Simulation summary

1. ferruccite (sodium fluoborate) in Cmcm: DFT-PBE calculated minimum direct energy gap 7.98 eV
2. 1T-SnSe2 in P-3m1: DFT-HSE06 calculated band gap 1.45 eV [experiment: band gap = 1.0 eV (n-type)]
3. L21 Co$_{2}$MnSn: DFT-r2SCAN atomic volume 13.2 Å³/atom [experiment: volume = 13.57 Å³/atom (diffraction)]
4. BiCdO$_{2}$Cl in P2$_{1}$/m: DFT-HSE06 atomic volume 19.6 Å³/atom [experiment: volume = 18.65 Å³/atom (293 K, diffraction)]
5. defect stannite HgIn$_{2}$Te$_{4}$: DFT (LDA) shear modulus (isotropic average) 16.1 GPa, Young's modulus of a randomly oriented polycrystal 41.6 GPa, Poisson coefficient ν in the isotropic approximation 0.288, elastic stiffness coefficient c$_{11}$ 46.8 GPa, elastic stiffness coefficient c$_{12}$ 29.9 GPa, elastic stiffness coefficient c$_{13}$ 24.2 GPa [experiment: C11 = 43.1 GPa (defect stannite, single crystal, ultrasonic pulse superposition), C12 = 25.4 GPa (defect stannite, single crystal, ultrasonic pulse superposition), C13 = 21.8 GPa (defect stannite, single crystal, 77 K or room temperature, ultrasonic pulse superposition)]
6. Ba2CuTeO6 in C2/m: DFT (LDA) (remark: the highest polar mode's) zone-center transverse-optic mode frequency ω$_{TO}$ 670 cm^-1
7. spodumene (LiAlSi$_{2}$O$_{6}$): r²SCAN+D3 shear modulus (isotropic average) 87.4 GPa, Young's modulus of a randomly oriented polycrystal 220 GPa, Poisson coefficient ν in the isotropic approximation 0.257, elastic stiffness coefficient c$_{11}$ 235 GPa, elastic stiffness coefficient c$_{12}$ 100 GPa, elastic stiffness coefficient c$_{13}$ 109 GPa [experiment: shear modulus = 72 GPa (spodumene, single crystal, 298 K, isotropic aggregate value), Poisson's ratio = 0.26 (spodumene, isotropic Voigt-Reuss-Hill average from single-crystal elastic constants); LiAlSi2O6 (keatite type, P41212): Young's modulus = 118 GPa (ceramic)]
8. orthorhombic strontium metaplumbate in Pnma: revPBE atomic volume 15.7 Å³/atom [experiment: volume = 14.54 Å³/atom (diffraction)]
9. barite-type lead sulphate: HSEsol (remark: of the electrons alone, at long wavelengths) real part of the refractive index 1.85, birefringence δ 0.0205 [experiment: refractive index = 1.9 (anglesite, at 589 nm), size of the birefringence = 0.017 (anglesite, single crystal, at 589 nm, natural gem crystal)]
10. CsBiGeS$_{4}$ in P2$_{1}$/c: DFT-HSE06 lattice parameter a 6.715 Å, unit-cell parameter b 7.075 Å, length of lattice vector c 19.462 Å, lattice angle β 111.89 °
11. orthorhombic bismuth orthotantalate, on the r2SCAN+rVV10 structure: DFT-r2SCAN (remark: of the electrons alone, at long wavelengths) real part of the refractive index 2.33, birefringence δ 0.0727
12. rutile manganese difluoride in P4$_{2}$/mnm: RPBE atomic volume 14.2 Å³/atom [experiment: volume = 13.10 Å³/atom (diffraction)]
13. natrotantite (Na$_{2}$Ta$_{4}$O$_{11}$): rVV10 lattice parameter a 6.293 Å, length of lattice vector c 37.075 Å [experiment: a = 6.198 Å (natrotantite)]
14. zinc blende boron monophosphide: MS2 lattice parameter a 4.523 Å [experiment: a = 4.538 Å]
15. Na$_{2}$Ga$_{2}$GeS$_{6}$ in Fdd2, on the r2SCAN structure: LC-ωPBE calculated minimum direct energy gap 8.94 eV [experiment: band gap = 3.1 eV]
16. ilmenite nickel titanium oxide: r²SCAN+D4 (remark: in its own antiferromagnetic order) magnetization M 0.00 Bohr magnetons per atom [experiment: saturation moment per atom = 0.446 μB (in a saturating field, 1.5 K, pulsed-field magnetisation)]
17. ZnIn$_{2}$Te$_{4}$ (zinc indium telluride) in I-4: vdW-DF3-opt2 atomic volume 33.5 Å³/atom
18. hafnium indium carbide MAX phase: DFT-HSE06 formation energy from the elements -0.81 eV atom⁻¹
19. cementite (triiron carbide) in Pnma: rev-vdW-DF2 formation energy from the elements 0.01 eV atom⁻¹ [experiment: formation enthalpy = 5.8 kcal/mol (α, 298 K)]
20. orthorhombic BWO in Pca2$_{1}$: SCAN lattice parameter a 5.475 Å, unit-cell parameter b 16.476 Å, length of lattice vector c 5.485 Å [experiment: a = 5.434, b = 16.426, c = 5.456 Å (powder XRD, on the paper's own axes)]
21. LiF (lithium fluoride) in Fm-3m: DFT-HSE06 ε$_{s}$ 10.1 [experiment: static permittivity = 9.01 (tabulated)]
22. α-trimanganese tetroxide: DFT-r2SCAN lattice parameter a 5.745 Å, length of lattice vector c 9.432 Å [experiment: a = 8.14 Å (α, hausmannite, tetragonal, large F-centred cell, approximate, X-ray diffraction)]
23. zinc-blende GaSb in F-43m: DFT-r2SCAN atomic volume 28.8 Å³/atom
24. spinel disodium tungstate: optB88-vdW formation energy from the elements -2.39 eV atom⁻¹ [experiment: formation enthalpy = -1541.8 kJ/mol (cubic, 298 K)]